Computed values

At the PET-OMat-S (machine-learned potential) level, LuScO2S [P4mm, no. 99] shows a minimum optical phonon frequency ω_min at the Γ point (imaginary modes negative) of 99.32 1/cm, an average κ_L at 300 K of 5.920 W/(m·K), a lattice thermal conductivity κ_⊥ (normal to c) at 300 K of 6.877 W/(m·K), a κ_L,c(300 K) of 4.006 W/(m·K) and an orientation-averaged phonon thermal conductivity at 300 K for isotopically pure material of 5.928 W/(m·K).

At the HSEsol level, YTaAs [I4/mmm] (+2.25% biaxial strain in the (001) plane, other dimensions held) shows a minimum optical phonon frequency ω_min at the Γ point (imaginary modes negative) of 119.4 1/cm.

According to rVV10, tungsten pentafluoride [C2/c, no. 15] has a near-Fermi-level density of states (DOS, window half-width ≈ 0.4 eV) of 0.592 states/eV per atom and a maximum zone-centre vibrational frequency of the computational cell of 686.8 1/cm.

At the PBEsol level, YNi2In [P6_3/mmc, no. 194] shows an average volume per atom of 17.1 Å³ per atom.

According to SCAN+rVV10, niobium dioxide [P6_3/mmc, no. 194] has an average volume per atom of 12.2 Å³ per atom. In experiments on NbO2 (I41/a), the volume is 11.71 Å³/atom (diffraction).

At the evGW0@r2SCAN level, ordered Sn0.5Ge0.25Si0.25 [R3m, no. 160] (ε_biax = -1.5% in the (0001) plane) shows a calculated minimum direct band gap of 0.805 eV.

At the HSE12s level, MgLaCu2 [Fm-3m, no. 225] shows an average volume per atom of 21.2 Å³ per atom.

According to r2SCAN, ordered In0.4Ga0.4Al0.2As0.8P0.2 [Cm, no. 8] has a crystallographic density D_x of 4.953 g cm⁻³, a nearest-neighbor distance averaged over all atoms of 2.463 Å, an a of 21.31 Å, a b lattice parameter of 4.092 Å, a c of 5.802 Å and a conventional unit-cell parameter β of 105.7 deg.